First-principles data

| formula | space group | case | theory | calculated lowest direct band-gap energy E_dir [eV] | expt. |
|---|---|---|---|---|---|
| Al3PAsSb | P3m1, trigonal | - | B3PW91 | 1.795 | - |
| NaMgAs | P4/nmm, tetragonal | -1% uniaxial strain along [100] | PBEsol+SOC | 0.917 | - |
| KLaHf2O6 | Amm2, orthorhombic | - | HSE06@PBE | 5.735 | - |
| CsI | Fm-3m | +3% biaxial strain in the (001) plane, other dimensions held | GW (G0W0@PBE) | 5.838 | CsI (B2 (CsCl type), Pm-3m): band gap = 6.4 eV (at zero pressure) |
| Ruddlesden-Popper Ba2PbO4 | - | at 10 GPa | r2SCAN meta-GGA | 2.352 | - |
| ReO3-type WO3 | - | +0.75% biaxial strain in the (001) plane | rSCAN | 1.609 | unstrained WO3 (P21/c): smallest direct gap = 3.5 eV (direct optical gap, photoelectrochemical) |
| wurtzite BeTe | P63mc | - | HSE06+D3(BJ) | 3.552 | BeTe (zinc blende, F-43m): smallest direct gap = 4.1 eV (300 K, optical reflection) |
| CdAl2Se4 | Fd-3m | - | WC | 1.593 | CdAl2Se4 (I-4): band gap = 2.95 eV (single crystal, 295 K, transmittance and reflectance) |
| ordered PbSnI3.5Br0.5 | - | atomically thin sheet, +1% biaxial strain in its plane | HSE06 hybrid DFT | 3.201 | - |
| BaSrZrSnO6 | Pmmm, orthorhombic | - | rVV10+U | 3.296 | - |
| AlTaO4 | C2/m | -0.75% uniaxial strain along [010] | HSE06@PBE | 6.368 | - |
| CdMg5Te6 | C2 | - | HSE06@PBE | 1.822 | - |
| InAlO3 | R3c, rhombohedral | -2% biaxial strain in the (0001) plane | DFT (PBEsol) | 2.370 | - |
| YInSi2O7 | C2, monoclinic | - | HSE06@PBE | 5.227 | - |
| lonsdaleite (C) | P63/mmc | -4.5% biaxial strain in the (10-10) plane | rSCAN | 4.112 | unstrained C (diamond, Fd-3m): smallest direct gap = 7.5 eV (approximate) |
| Bi3SbTe6 | - | atomically thin sheet, -2.4% biaxial strain in its plane | r2SCAN meta-GGA | 1.358 | - |